First-principles data

With r2SCAN+D3, we obtain for EuCdGeSe4 (Ama2, no. 40) a mean atomic volume of 27 Å³ per atom. Calculations on argyrodite-type Ag7AsS6 with LDA yield a mean atomic volume of 19 Å³ per atom. Experiment gives it a volume of 20.52 Å³/atom (diffraction). Calculations on half-Heusler GdPdBi with r²SCAN yield a mean atomic volume of 25 Å³ per atom. With HSEsol, we obtain for TmFeO3 (Pnma, no. 62) a mean atomic volume of 11 Å³ per atom. In the lab, it shows a volume of 11.10 Å³/atom (diffraction). Calculations on EuGe2-type SrGe2 with HSE06 yield a mean atomic volume of 25 Å³ per atom. Experiment gives it a volume of 25.11 Å³/atom (diffraction). Calculations on O'3-NaNiO2 (C2/m, no. 12) with HSE06+D3 yield a mean atomic volume of 9 Å³ per atom. As measured, it has a volume of 9.98 Å³/atom (diffraction). With optB86b-vdW, we obtain for ZrCl4 (P2/c, no. 13) a mean atomic volume of 27 Å³ per atom. Experimentally, ZrCl4 (P2/c) has a volume of 27.82 Å³/atom (diffraction). Calculations on Ni2SiO4 (Fd-3m) with r2SCAN+rVV10 yield a mean atomic volume of 9 Å³ per atom. As measured, it has a volume of 9.30 Å³/atom (296 K, diffraction). With PBE+D3, we obtain for zircon ErVO4 a mean atomic volume of 13 Å³ per atom. Measurements on ErVO4 (I41/amd) find a volume of 13.17 Å³/atom (diffraction). Calculations on LaCuOTe (P4/nmm) with vdW-DF3-opt2 yield a mean atomic volume of 20 Å³ per atom. With rev-vdW-DF2, we obtain for La3Se4 (I-43d) a mean atomic volume of 26 Å³ per atom. Experiment gives it a volume of 26.56 Å³/atom (diffraction). Calculations on NH4Cl (P-43m, no. 215) with AM05 yield a mean atomic volume of 9 Å³ per atom. Calculations on TlHgCl3 (Pnma, no. 62) with MS2 yield a mean atomic volume of 29 Å³ per atom. Calculations on Ag2PdO2 (Immm, no. 71) with HSE06+D3 yield a mean atomic volume of 13 Å³ per atom. Measurements on Ag2PdO2 (Immm) find a volume of 13.56 Å³/atom (diffraction). With PBE, we obtain for alpha-V2O5 (Pmmn, no. 59) a mean atomic volume of 14 Å³ per atom. Experiment gives it a volume of 12.65 Å³/atom (diffraction). With PBEsol, we obtain for BaTm2ZnO5 (Pnma) a mean atomic volume of 13 Å³ per atom. In the lab, it shows a volume of 13.57 Å³/atom (diffraction). With PBEsol, we obtain for monoclinic TlGaSe2 a mean atomic volume of 28 Å³ per atom. In experiments on it, the volume is 28.00 Å³/atom (diffraction). Calculations on gamma-Ag2WO4 with PBE+D3 (remark: D3 may have made this false) yield a mean atomic volume of 15 Å³ per atom. With AM05, we obtain for Rb4Ge(P2Se6)2 (Pca21) (remark: it relaxed far from the starting structure) a mean atomic volume of 33 Å³ per atom. Experiment gives Rb4Ge(P2Se6)2 (Pca21) a volume of 30.18 Å³/atom (293 K, diffraction). Calculations on Sc2Co (I4/mcm, no. 140) with r2SCAN0 yield a mean atomic volume of 20 Å³ per atom. Measurements on it find a volume of 19.04 Å³/atom (diffraction). Calculations on cubic InAs (F-43m, no. 216) with rVV10 yield a mean atomic volume of 30 Å³ per atom. When it is measured, the volume is 27.79 Å³/atom (diffraction). Calculations on Ba4B11O20F (Cmc21, no. 36) with AM05 yield a mean atomic volume of 12 Å³ per atom. Experiment gives Ba4B11O20F (Cmc21) a volume of 12.04 Å³/atom (296 K, diffraction). With PBE, we obtain for Al2Mo3O12 (P21/c, no. 14) a mean atomic volume of 16 Å³ per atom. With vdW-DF-cx, we obtain for wurtzite GaN (P63mc, no. 186) a mean atomic volume of 11 Å³ per atom. When it is measured, the volume is 11.52 Å³/atom (diffraction).